A neutral Ta vacancy in ilmenite-type LiTaO3 in R-3 (40-atom cell, from the pure elements) was studied in PBE, where its formation enthalpy equals 16.85 eV.

Measurements on BaO (Fm-3m) find a bulk modulus of 72 GPa (powder). rock salt barium oxide in Fm-3m, no. 225 was studied in PBE, where its bulk modulus equals 69 GPa.

The (11-20) surface of Cd2SSe in P3m1 (6.3 Å film) was studied in r2SCAN, where its E_vac − E_CBM equals 3.91 eV.

The point defect Ti_Al in lithium gallium aluminum oxide (Li2GaAlO4) in C2221, no. 20 (25% Ti) was studied in LAK, where its highest spin moment of any atom equals 0.771 μB.

Within PBEsol, a (110)-oriented surface of EuZn3 intermetallic in Fm-3m, no. 225 (4.7 Å film) is found to have a highest spin moment of any atom of 6.666 μB.

Within PBE, Al4As3GaSb2 in Cm, no. 8 is found to have a unit-cell edge length a of 7.262 Å, a lattice parameter b of 4.193 Å and a lattice parameter c of 17.32 Å.

Measurements on CrSi (P213) find a work function of 3.47 eV (298 K). Within WC, a (001)-oriented surface of FeSi-type chromium monosilicide (6.8 Å film) (remark: doubtful) is found to have a work function φ of 4.39 eV.

Experimentally, YCl3 (C2/m) has a = 6.92, b = 11.94, c = 6.44 Å (diffraction, on the paper's own axes). Within PBE+D3(BJ), YCl3 (yttrium chloride) in C2/m, no. 12 (remark: doubtful) is found to have a lattice parameter c of 6.352 Å.